First-principles data

Crystal & Space group & Case & Theory & Remark & Highest zone-center phonon frequency [cm⁻¹] & experiment \\
\hline
CsCl-type LiHg & - & - & DFT (PBE) & without LO-TO splitting & 241 & - \\
rock-salt barium monosulfide & - & - & DFT (PBEsol) & without LO-TO splitting & 145 & highest zone-centre phonon = 150 cm⁻¹ (infrared reflection TO mode) \\
Ag1 Zr2 & I4/mmm & (001) plane strained biaxially by +1.5% & EAM (force field) & doubtful: it relaxed to a cell whose proportions differ from the given one's by over 8%; without LO-TO splitting & 177 & - \\
Al2 As1 In1 P2 & I$\bar{4}$m2 & - & DFT (PBEsol) & without LO-TO splitting & 418 & - \\